| Crystal | Symmetry | System | Method | Remark | Result | experiment |
|---|---|---|---|---|---|---|
| BaSr2Hf3O9 | P-3m1 | - | GGA-PBE | - | ΔEf -3.43 eV per atom | - |
| zinc-blende InP | F-43m | -1% biaxial strain in the (001) plane | HSE06@PBE | - | calculated energy gap 1.10 eV | unstrained InP (F-43m): band gap 1.35 eV (300 K) |
| Sn2Ge3SiN8 | Cm | -1.2% uniaxial strain along [001] | HSE06@PBE | - | calculated energy gap 2.42 eV | - |
| ordered Ba0.5Ca0.5AuSi | Pmm2, orthorhombic | -4.5% uniaxial strain along [001], other dimensions held | PET-OMAD-S (machine-learned potential) | - | strain energy Es 20.87 meV/atom; uniaxial stress σ (positive in tension) -6.662 GPa | - |
| simple cubic Sb | - | at 1.5 GPa | GGA-PBE | - | cell volume per atom 29.3 Å3/atom | Sb (Pm-3m) at ambient pressure: volume 31.55 Å³/atom (diffraction) |
| Cu2WS4 | P-42m, tetragonal | +3% biaxial strain in the (001) plane, other dimensions held | PBE+D3(BJ) | - | average nearest-neighbor distance 2.271 Å; minimum first-shell coordination distance d_min of W 2.245 Å; first-shell W bond distance (max.) 2.245 Å | - |
| ordered Mg0.2Zn0.8O | I-4, tetragonal | +2% biaxial strain in the (001) plane | rigid-ion Morse (force field) | - | strain energy Es 1.937 meV/atom; average in-plane stress (σxx + σyy)/2 (tensile > 0) 1.241 GPa | - |
| In2B2N3P | Pmm2, orthorhombic | at 2 GPa | rev-vdW-DF2 | - | conduction-band effective mass 0.24 m0 | - |
| Li4TiO4 | Cmcm, orthorhombic | +4.5% shear strain between [001] and [010] | GGA-PBEsol | - | strain energy Es 2.937 meV/atom; stress in shear 2.114 GPa | - |
| TlFeVF6 | Imma, orthorhombic | - | r²SCAN | - | total magnetic moment per atom 0.00 μB/atom | - |
| calcite-type AlBO3 | - | - | GGA-PBEsol | - | cell volume per atom 8.0 Å3/atom | volume 7.91 Å³/atom (diffraction) |
| ordered W0.5Mo0.5Se1.5Te0.5 | P3m1, trigonal | -3.6% biaxial strain in the (0001) plane | HSE06@PBE | - | calculated direct gap Eg,dir 1.635 eV | - |
| ordered LiTa0.5Nb0.5O3 | R3, rhombohedral | -2.25% biaxial strain in the (11-20) plane | GGA-PBEsol | - | lattice strain perpendicular to the (11-20) planes 1.403 % | - |
| AlGe2TaO6 | P4/mmm | - | SevenNet-l3i5 (machine-learned potential) | - | cell volume per atom 11.8 Å3/atom | - |
| WZ InAs | - | +3% biaxial strain in the (0001) plane | GFN1-xTB (tight binding) | without LO-TO splitting | ω_max(Γ) 222 1/cm | InAs (P63mc): highest zone-centre phonon 217.2 cm⁻¹ (nanostructure, 78 K, Raman scattering) |
| Co2Si | Fm-3m, cubic | - | GGA-PBE | - | mass per unit volume 6.562 g cm⁻³; average nearest-neighbor distance 2.289 Å; lattice parameter along the a axis 5.286 Å; average Co-site bond length (10 nearest neighbors) 2.501 Å | Co2Si (α (orthorhombic), Pnma): density 7.42 g/cm³ |